First-principles data

According to DFT (r2SCAN), AlGa₂P₃ (space group Cm, No. 8) (under biaxial strain of +1% in the (010) plane) has a unit-cell parameter a of 14.47 Å, a b lattice parameter of 3.829 Å, a c lattice constant of 9.291 Å, a density ρ of 3.480 g/cm3, an average nearest-neighbour interatomic distance of 2.367 Å and a shortest center-to-vertex distance in the Al coordination polyhedron of 2.365 Å.

At the HSE06+D3 level, C5H3I2N (space group Fmm2) shows a unit-cell parameter a of 6.998 Å, a b lattice parameter of 17.27 Å, a c lattice constant of 6.224 Å, a density ρ of 2.921 g/cm3, an average nearest-neighbour interatomic distance of 1.332 Å and a shortest center-to-vertex distance in the I coordination polyhedron of 2.098 Å. In experiments on it, a = 6.804, b = 17.011, c = 6.196 Å (148 K, diffraction, on the paper's own axes).

At the DFT (r2SCAN) level, In₉AgNi₅ (space group P31m, No. 157) shows a unit-cell parameter a of 7.670 Å, a c lattice constant of 5.386 Å, a density ρ of 8.682 g/cm3, an average nearest-neighbour interatomic distance of 2.648 Å, a shortest center-to-vertex distance in the In coordination polyhedron of 2.610 Å and a longest In–neighbour distance in the first coordination sphere of 3.330 Å.

At the DFT (PBEsol) level, CoPd2Zn (space group P4mm) (-0.75% biaxial strain in the (001) plane) shows a unit-cell parameter a of 2.712 Å, a c lattice constant of 7.130 Å, a density ρ of 10.68 g/cm3, an average nearest-neighbour interatomic distance of 2.556 Å, a shortest center-to-vertex distance in the Pd coordination polyhedron of 2.544 Å and a longest Pd–neighbour distance in the first coordination sphere of 2.792 Å.

At the DFT (r2SCAN) level, VLiTe₂ (space group P6₃/mmc, No. 194) shows a unit-cell parameter a of 3.710 Å, a c lattice constant of 14.55 Å, a density ρ of 5.995 g/cm3 and an average nearest-neighbour interatomic distance of 2.765 Å.

At the hybrid DFT (HSE06) level, HgPtF₆ (space group R-3, No. 148) shows a unit-cell parameter a of 5.300 Å, a c lattice constant of 14.85 Å, a density ρ of 7.028 g/cm3, an average nearest-neighbour interatomic distance of 1.986 Å, a shortest center-to-vertex distance in the F coordination polyhedron of 1.939 Å and a longest F–neighbour distance in the first coordination sphere of 1.939 Å. In the lab, HgPtF6 (R-3) shows a = 5.132 Å (LiSbF6 type) and a density of 7.55 g/cm³ (LiSbF6 type, powder).

According to DFT (r2SCAN), MgPt4PdSb (space group P4/mmm) (+0.75% biaxial strain in the (001) plane) has a unit-cell parameter a of 3.993 Å, a c lattice constant of 7.472 Å, a density ρ of 14.40 g/cm3, an average nearest-neighbour interatomic distance of 2.710 Å, a shortest center-to-vertex distance in the Sb coordination polyhedron of 2.677 Å and a longest Sb–neighbour distance in the first coordination sphere of 2.677 Å.

According to r²SCAN+D3(BJ), ordered NbW₀.₅Mo₀.₅Se₄ (space group Pmm2, No. 25) has a unit-cell parameter a of 3.379 Å, a b lattice parameter of 12.91 Å, a c lattice constant of 5.853 Å, a density ρ of 7.136 g/cm3, an average nearest-neighbour interatomic distance of 2.560 Å and a shortest center-to-vertex distance in the Nb coordination polyhedron of 2.578 Å.

According to DFT (PBEsol), Pt₂MnTa (space group I4/mmm, No. 139) has a unit-cell parameter a of 3.861 Å, a c lattice constant of 7.888 Å, a density ρ of 17.69 g/cm3 and an average nearest-neighbour interatomic distance of 2.730 Å.

According to DFT (r2SCAN), Rh₃TiZr₂ (space group Immm, No. 71) has a unit-cell parameter a of 3.185 Å, a b lattice parameter of 4.345 Å, a c lattice constant of 14.76 Å, a density ρ of 8.767 g/cm3 and an average nearest-neighbour interatomic distance of 2.659 Å.

At the r²SCAN+rVV10 level, ordered Si₃.₅Ge₀.₅C₃ (space group R3m, No. 160) (under 2 GPa) shows a unit-cell parameter a of 3.043 Å, a c lattice constant of 60.37 Å, a density ρ of 3.512 g/cm3, an average nearest-neighbour interatomic distance of 1.912 Å, a shortest center-to-vertex distance in the Ge coordination polyhedron of 2.477 Å and a longest Ge–neighbour distance in the first coordination sphere of 2.477 Å.

According to r²SCAN+D3(BJ), HfGeSeTe₃ (space group Cmc2₁, No. 36) (under 2 GPa) has a unit-cell parameter a of 3.893 Å, a b lattice parameter of 15.92 Å, a c lattice constant of 10.41 Å, a density ρ of 7.337 g/cm3, an average nearest-neighbour interatomic distance of 2.639 Å and a shortest center-to-vertex distance in the Hf coordination polyhedron of 2.738 Å.

At the r²SCAN+D3(BJ) level, ZrNb₂SeTe₅ (space group P3m1, No. 156) shows a unit-cell parameter a of 3.732 Å, a c lattice constant of 20.13 Å, a density ρ of 6.797 g/cm3, an average nearest-neighbour interatomic distance of 2.788 Å, a shortest center-to-vertex distance in the Nb coordination polyhedron of 2.630 Å and a longest Nb–neighbour distance in the first coordination sphere of 2.823 Å.

According to DFT (PBEsol), Pt₅CoSi₃ (space group I-4m2, No. 119) has a unit-cell parameter a of 3.959 Å, a c lattice constant of 16.81 Å, a density ρ of 14.10 g/cm3 and an average nearest-neighbour interatomic distance of 2.405 Å.

According to DFT (r2SCAN), V₅Ge (space group Cmmm, No. 65) (under biaxial strain of -0.75% in the (100) plane) has a unit-cell parameter a of 4.164 Å, a b lattice parameter of 12.23 Å, a c lattice constant of 3.123 Å, a density ρ of 6.837 g/cm3, an average nearest-neighbour interatomic distance of 2.544 Å and a shortest center-to-vertex distance in the V coordination polyhedron of 2.514 Å.

According to r²SCAN+D3(BJ), Nb₂CSe₂ (space group R-3m, No. 166) (under biaxial strain of +2% in the (0001) plane) has a unit-cell parameter a of 3.387 Å, a c lattice constant of 26.71 Å, a density ρ of 6.679 g/cm3, an average nearest-neighbour interatomic distance of 2.410 Å, a shortest center-to-vertex distance in the Se coordination polyhedron of 2.627 Å and a longest Se–neighbour distance in the first coordination sphere of 2.627 Å.